Computed values

PBE0 gives K2Cd(CN)4 (potassium tetracyanocadmate) (space group Fd-3m) a theoretical minimum direct band gap of 8.57 eV.

PBE+U predicts that K2Mo3O10 (potassium trimolybdate) (space group C2/c) has a theoretical minimum direct band gap of 3.51 eV.

HSE06, corrected for spin-orbit coupling predicts that SbTeI (antimony telluroiodide) (space group C2/m) has a theoretical minimum direct band gap of 1.43 eV.

MS2 predicts that NiNb2O6 (nickel niobate) (space group Pbcn) has a theoretical minimum direct band gap of 2.43 eV. Experimentally, it has a band gap of 2.2 eV (columbite-type orthorhombic).

HSEsol predicts that TiS3 (titanium trisulfide) (space group P21/m) has a theoretical minimum direct band gap of 0.99 eV. Experimentally, TiS3 (P21/m) has a band gap of 1.3 eV.

HSE06+D3 gives cubic STO (space group Pm-3m) a theoretical minimum direct band gap of 3.78 eV. When SrTiO3 (Pm-3m) is measured, the smallest direct gap is 3.77 eV (cubic perovskite, single crystal, 300 K, spectroscopic ellipsometry).

G₀W₀@PBE predicts that cubic zirconium tungstate (space group P213) (r2SCAN-optimized structure) has a theoretical minimum direct band gap of 5.85 eV. When it is measured, the optical gap is 4.0 eV (at an unstated temperature).

HSE06+D3 predicts that manganese aluminate spinel (remark: D3 may have made this false) has a theoretical minimum direct band gap of 4.71 eV.

LC-ωPBE gives SrMgSnSe4 (strontium magnesium tin selenide) (space group Fdd2) (geometry from r2SCAN plus rVV10 nonlocal correlation) a theoretical minimum direct band gap of 7.48 eV.

HSE06+D3 predicts that spinel zinc thiochromite (space group Fd-3m) (remark: D3 may have made this false) has a theoretical minimum direct band gap of 1.77 eV.

revPBE+D3 predicts that chalcopyrite AgGaSe2 (space group I-42d) has a theoretical minimum direct band gap of 0.47 eV. As measured, AgGaSe2 (I-42d) has a band gap of 1.8 eV (chalcopyrite, 298 K, direct).

DD-r2SCANH predicts that CsTmCdTe3 (space group Cmcm) (on the r2SCAN+rVV10 structure) (remark: 4f levels left out) has a theoretical minimum direct band gap of 2.74 eV. In experiments on it, the band gap is 2.01 eV (orthorhombic).